HISS run on cubic Ti6PdPt (Pm-3) finished: DOS within ~0.4 eV of E_F = 0.766 states/eV per atom, VRH shear modulus G = 45.07 GPa, polycrystalline Young's modulus (Hill) = 124.2 GPa, energy relative to the composition-weighted average of Ti3Pt and Ti3Pd in their Pm-3n forms = 0.975 meV per atom, ν (Hill average) = 0.378, isotropic aggregate V_P = 5.445 km s⁻¹
evGW@r2SCAN run on monoclinic BiSBr (bismuth thiobromide) (P21/m) finished: calculated E_g (direct) = 3.132 eV [experiment: BiSBr (Pnma): smallest direct gap = 2.03 eV (film, photothermal deflection spectroscopy)]
DFT-r2SCAN run on NiGeF6 (R-3) finished: lowest zone-centre optic mode frequency (negative when imaginary) = 146.4 cm⁻¹
PBEsol+DMFT run on cubic NbCo2Zn (Fm-3m), +2.4% biaxial strain in the (001) plane, other dimensions held finished: long-time d-shell moment in the paramagnet (maximum over sites) = 0.431 μ_B, largest unscreened (instantaneous) d-shell local moment = 1.741 μ_B, quasiparticle mass enhancement = 1.789
DFT-PBEsol run on monoclinic InB3Sb4 (Cm) finished: formation energy from the elements = 0.46 eV atom⁻¹
SOGGA11 run on orthorhombic Li2SiS3 (Cmc21) finished: direction-averaged optical dielectric constant = 4.209, long-wavelength index of refraction (isotropic average) = 2.052
PET-OMat-S (machine-learned potential) run on tetragonal ZrTiAg (I4mm) finished: elastic modulus C44 = 57.34 GPa, ν (Hill average) = 0.327, isotropic aggregate V_P = 4.638 km s⁻¹, transverse sound velocity v_t of the polycrystalline aggregate = 2.350 km s⁻¹, θ_D from the mean sound velocity = 291.8 K
DFT-HSE06 run on rhombohedral ordered In0.25Al0.75P (R3m), on the lattice of InAl3As4 finished: calculated E_g (direct) = 2.190 eV
PBEsol+DMFT run on Mg3Ti2 (R-3m) finished: long-time d-shell moment in the paramagnet (maximum over sites) = 0.186 μ_B, largest unscreened (instantaneous) d-shell local moment = 1.720 μ_B, quasiparticle mass enhancement = 1.180
PBEsol+D3(BJ) run on Au2GaBS4 (I-4) finished: hole eff. mass (directional harmonic avg.) = 0.658 m_0
r2SCAN+SOC run on rhombohedral Ag2TlBiCl6 (R3), +1% biaxial strain in the (0001) plane finished: total energy per atom referenced to zero strain = 0.452 meV per atom, half-trace of the in-plane stress tensor (compression negative) = 0.261 GPa
SevenNet-l3i5 (machine-learned potential) run on tetragonal V2Si (I4/mcm), on the lattice of Mo2Si finished: lowest zone-centre optic mode frequency (negative when imaginary) = 70.67 cm⁻¹
DFT-HSE06 run on hexagonal CdCu (P-6m2), on the lattice of AuCu finished: DOS within ~0.2 eV of E_F = 0.247 states/eV per atom, mean Fermi velocity ⟨v_F⟩ = 14.23 10⁵ m/s
DFT-PBEsol run on orthorhombic Sc2GaN3 (Immm), +2.4% biaxial strain in the (001) plane, other dimensions held finished: total energy per atom referenced to zero strain = 18.40 meV per atom, half-trace of the in-plane stress tensor (compression negative) = 11.38 GPa
rVV10 run on TaSn3S5Se3 (Pm) finished: DOS within ~0.4 eV of E_F = 0.204 states/eV per atom
PET-OMat-S (machine-learned potential) run on m-zirconium(IV) oxide, -3.6% uniaxial strain along [010] finished: total energy per atom referenced to zero strain = 10.43 meV per atom, axial stress under uniaxial loading (tensile positive) = -7.976 GPa
TM run on Ti3MoC2As2 (P3m1) finished: calculated E_gap = 0.00 eV
DFT-HSE06 run on tetragonal ScIrRhSi2 (I-4m2) finished: elastic modulus C33 = 339.5 GPa, elastic modulus C44 = 83.85 GPa, ν (Hill average) = 0.277, isotropic aggregate V_P = 6.194 km s⁻¹, transverse sound velocity v_t of the polycrystalline aggregate = 3.443 km s⁻¹, θ_D from the mean sound velocity = 459.1 K
BEEF-vdW run on 1:2 ordered perovskite barium calcium tantalate, +3% shear strain between [1-100] and [11-20] finished: total energy per atom referenced to zero strain = 3.215 meV per atom, shear stress = 2.255 GPa
r2SCAN+D3(BJ) run on orthorhombic KNaMgZnP2 (Pmm2) finished: direction-averaged optical dielectric constant = 6.621, long-wavelength index of refraction (isotropic average) = 2.573
MS0 run on trigonal Ba2OsO6 (P-3m1) finished: cell volume per atom = 14.4 Å³/atom
DFT-r2SCAN run on tetragonal SnSe2 (stannic selenide) (I-42d), on the lattice of GeSe2 finished: low-frequency dielectric constant = 11.3 [experiment: unstrained SnSe2 (P-3m1): static permittivity = 23.2 (in the basal plane, infrared reflectivity)]
rev-vdW-DF2 run on LaNi2Si (R-3m) finished: cell volume per atom = 17.3 Å³/atom [experiment: volume = 17.63 Å³/atom (293 K, diffraction)]
DFT-PBEsol run on rhombohedral Pb2CdSnS4 (R-3m) finished: VRH shear modulus G = 27.38 GPa, polycrystalline Young's modulus (Hill) = 72.13 GPa, elastic modulus C11 = 98.66 GPa, elastic modulus C12 = 48.31 GPa, elastic modulus C13 = 51.31 GPa